Computed values

At the DFT-r2SCAN level, V5AlC2 (P-6m2) shows a mean density of states in a window of roughly ±0.2 eV centred on EF of 0.859 states/eV per atom. According to GW (G0W0@HSE06), TaI3Br (C2/m) has a theoretical smallest valence-to-conduction band gap at the same k-point of 1.644 eV. At the BEEF-vdW level, AlCu7 (P2/m) shows a V/N of 12.6 Å^3/atom. At the DFT-HSE06 level, Li2TaBiO6 (R3) (+4.5% [0001]/[11-20] shear strain) shows a theoretical smallest valence-to-conduction band gap at the same k-point of 3.110 eV and a median optical transition energy of 7.530 eV. At the MACE-MPA-0 (machine-learned potential) level, RuPd2Si4 (R-3m) (remark: without LO-TO splitting) shows a highest-frequency Γ mode without LO–TO splitting of 352 cm⁻¹. According to DFT-HSE06, CeIrAl4Ga2 (P4/mmm) (constrained to the CeIrAl4Si2 lattice) (remark: doubtful: a missing or small moment may come from starting with too little spin, or none) has a mean density of states in a window of roughly ±0.2 eV centred on EF of 0.297 states/eV per atom. According to DFT-PBEsol, BaCu2P2 (I4/mmm) (+3.6% biaxial strain in (100), no Poisson relaxation) has a mean density of states in a window of roughly ±0.2 eV centred on EF of 0.505 states/eV per atom, a strain energy Es of 24.03 meV per atom and an average in-plane stress (tensile positive) of 5.394 GPa. At the DFT-r2SCAN level, La2SiO5 (C2/c) (+3% biaxial strain in (001), no Poisson relaxation) (remark: without LO-TO splitting) shows a highest-frequency Γ mode without LO–TO splitting of 903 cm⁻¹. According to r2SCAN+rVV10, BaCuO2 (Cmmm) (uniaxial strain ε = -0.8% along [010]) has a strain energy Es of 0.705 meV per atom and a uniaxial tensile stress (negative in compression) of -1.880 GPa. At the DFT (LDA) level, MoReS4 (P-6m2) (at 0.5 GPa) shows a magnetization M of 0.00 μB/atom. According to DFT-r2SCAN, TiCo2NiSi5 (P3m1) (+0.8% uniaxial strain along [11-20]) has a mean strain normal to the load axis of -0.241 %. According to DFT-r2SCAN, MnB (Cmcm) (+1.6% biaxial strain in the (010) plane, other dimensions held) has a magnetization M of 1.03 μB/atom. Experimentally, unstrained MnB (Cmcm) has a saturation moment per atom of 0.77 μB (10 K, vibrating-sample magnetometry). At the DFT-PBEsol level, MoV3S6Se2 (C2/m) shows a mean density of states in a window of roughly ±0.4 eV centred on EF of 0.641 states/eV per atom. According to WC, L10 AuCu has a theoretical electronic band gap of 0.00 eV. At the DFT-r2SCAN level, IrNi5 (C2/m) shows a magnetization M of 0.78 μB/atom. At the DFT (LDA) level, Sr3AsClBr2 (P4/mmm) (+1% biaxial strain in (001), no Poisson relaxation) shows a theoretical electronic band gap of 1.44 eV. According to DFT-PBEsol, VMo2Si3C6 (P3m1) has a formation enthalpy of 0.07 eV per atom. At the DFT-HSE06 level, Pd2Ga (C2/m) shows a formation enthalpy of -0.77 eV per atom. Experimentally, Pd2Ga (Pnma) has a formation enthalpy of -193.2 kJ/mol (powder, direct synthesis calorimetry). At the DFT-r2SCAN level, ScAuGa (P-6m2) shows a mean density of states in a window of roughly ±0.2 eV centred on EF of 0.515 states/eV per atom and a mean Fermi velocity ⟨vF⟩ of 5.214 10⁵ m/s. According to HSEsol, Co5Ni3Pt2 (Amm2) (+4.5% [010]/[001] shear strain) has a theoretical electronic band gap of 0.00 eV. According to DFT-PBEsol, Ti2CN (P-3m1) (P-3m1 site ordering, fraction of unlike pairs = 33%) has a mean density of states in a window of roughly ±0.4 eV centred on EF of 0.334 states/eV per atom. At the r2SCAN+rVV10 level, SnAs4Se7 (P-3m1) (+2.4% uniaxial strain along [11-20], other dimensions held) shows a theoretical smallest valence-to-conduction band gap at the same k-point of 0.406 eV. At the PET-OMat-S (machine-learned potential) level, Sr2PbB3P3O15 (C2) (uniaxial strain ε = +2% along [100]) shows a strain energy Es of 1.702 meV per atom and a uniaxial tensile stress (negative in compression) of 2.202 GPa. According to DFT (LDA), NaInSe2 (R-3m) has a V/N of 23.1 Å^3/atom. Experimentally, it has a volume of 23.79 Å³/atom (diffraction).